Simulation summary

Crystal & Space group & System & Functional & Remark & Result & observed \\
\hline
massicot (plumbous oxide) & - & - & r2SCAN+D3(BJ) & - & theoretical E$_{g}$^dir 2.725 eV & PbO (P4/nmm): smallest direct gap 2.84 eV (300 K, optical absorption) \\
Hf$_{2}$Si$_{3}$C$_{5}$ & Cm & Ta at the Hf position (site 1 of 2), 1 of 6 replaced & r²SCAN & doubtful & substitution energy E$_{sub}$ 0.7 eV & - \\
B2PSb & P3m1 & (11-20) surface, 3.5 Å film & revPBE & doubtful: it includes the strain energy of another functional's geometry & specific surface energy 0.6 J/m2 & - \\
SiGe & P63mc & neutral Si vacancy (site 1 of 2), 32-atom cell & GGA-PBEsol & - & mean outward relaxation of the nearest neighbours around the defect -0.543 Å; largest host-atom relaxation distance 1.986 Å & - \\
TiWTa$_{4}$Al$_{18}$ & Cmmm & - & GGA-PBEsol & - & density of states within about 0.4 eV of the Fermi energy 0.230 states/eV per atom & - \\
ordered YAl$_{0.5}$Ga$_{0.5}$O$_{3}$ & R$\bar{3}$ & - & GGA-PBE & doubtful: the cell is unstable against strain in DFT & bulk modulus B$_{0}$ 172 GPa & - \\
BiTaS$_{4}$ & Cm & neutral Ta vacancy defect, simulation box of 36 atoms & PBE+D3(BJ) & - & density of states within about 0.4 eV of the Fermi energy 0.272 states/eV per atom & - \\
columbium (Nb) & Im$\bar{3}$m & (110) facet, 4.7 Å thick & MACE-MPA-0 (machine-learned potential) & - & specific surface energy 2.0 J/m2 & Nb (Im-3m): mean surface energy 2.21 J/m² (at melting point, in vacuum, zero creep) \\
PdSeS(010) surface & P2$_{1}$2$_{1}$2$_{1}$ & 11.5 Å thick & GGA-PBEsol & - & specific surface energy 0.6 J/m2 & - \\
β-InGaO$_{3}$ & - & - & GGA-PBEsol & - & a-axis lattice constant 12.97 Å; lattice parameter b 3.227 Å; length of lattice vector c 6.008 Å; β (conventional cell) 101.8 deg & - \\
VNbC$_{2}$(11$\bar{2}$0) surface & P$\bar{6}$m2 & 7.3 Å thick & PET-OMat-S (machine-learned potential) & - & specific surface energy 2.4 J/m2 & - \\
CsRb3F4 & Pm-3m & - & HSE06@PBE & - & theoretical band gap E$_{g}$ 7.2 eV & - \\
Zn2GaAl3O8 & R-3m & - & GGA-PBE & - & electron effective mass m* 0.31 m_e & - \\
NiFe(100) surface & C2/m & 8.1 Å thick & GGA-PBEsol & - & specific surface energy 2.3 J/m2 & - \\
indium gallium zinc oxide (InGaZnO$_{4}$) & R3m & neutral H at an interstitial site, 28-atom supercell, elemental reference states & WC & - & formation enthalpy 0.8 eV & - \\
In$_{3}$P$_{2}$Sb & Pm & - & GGA-PBEsol & - & ρ 5.181 g/cm^3; avg. NN distance r$_{NN}$ 2.585 Å; a-axis lattice constant 7.470 Å; lattice parameter b 4.301 Å; length of lattice vector c 10.54 Å; β (conventional cell) 90.10 deg & - \\
ordered Sn$_{0.5}$Si$_{0.5}$O$_{2}$(010) surface & Cmmm & 9.7 Å thick & rigid-ion Morse (force field) & - & specific surface energy 2.0 J/m2 & - \\
Cd5S2SeTe2 & Cm & neutral S vacancy (site 1 of 2), 30-atom cell & GGA-PBEsol & - & mean outward relaxation of the nearest neighbours around the defect -0.168 Å; largest host-atom relaxation distance 0.773 Å & - \\
ordered Hf$_{0.4}$Zr$_{0.6}$N(010) surface & Immm & 4.5 Å thick & GGA-PBEsol & - & specific surface energy 1.7 J/m2 & - \\
delta′-niobium(III) nitride(11$\bar{2}$0) surface & - & 4.5 Å thick & GGA-PBE & - & electron work function 3.9 eV & NbN (phase not stated): work function 3.92 eV \\
SrPbNb$_{2}$O$_{6}$ & Fm$\bar{3}$m & - & DFT-LDA & doubtful: it includes the strain energy of another functional's geometry & formation energy per atom -2.8 eV atom⁻¹ & - \\
ordered MoSe$_{1.5}$Te$_{0.5}$ & P3m1 & neutral Se-on-Mo antisite defect (next to 6 Se), 24-atom supercell, elemental reference states & r2SCAN+rVV10 & doubtful: it includes the strain energy of another functional's geometry & formation enthalpy 5.3 eV & - \\
HfTi$_{2}$N$_{3}$(001) surface & Immm & 18.3 Å thick & GGA-PBEsol & - & density of states within about 0.2 eV of the Fermi energy 0.389 states/eV per atom & - \\
Rh3Pb2Se2 & R-3m & neutral Rh-on-Pb antisite (6-fold site), 28-atom cell & r²SCAN & - & mean outward relaxation of the nearest neighbours around the defect 0.204 Å; largest host-atom relaxation distance 0.348 Å & - \\